Computed values

Formula	Symmetry	Case	Theory	Result	measured
Cr20Mn3P6	Fm-3m, #225	-	PBE	a-axis length 11.18 angstrom	-
CdHg3S2Se2	P3m1, #156	-	PET-OMAD-S (machine-learned potential)	stiffness matrix element C44 11.48 GPa	-
rutile TiO2	P4_2/mnm, #136	-	r2SCAN	atomic volume 10.4 Å³/atom	volume 10.41 Å³/atom (diffraction)
TiNb2TaC4	P2/m, #10	uniaxial strain ∥ [010]: +3.6%	LDA (VWN)	N(E) within ~0.2 eV of E_F 0.360 states/eV per atom	-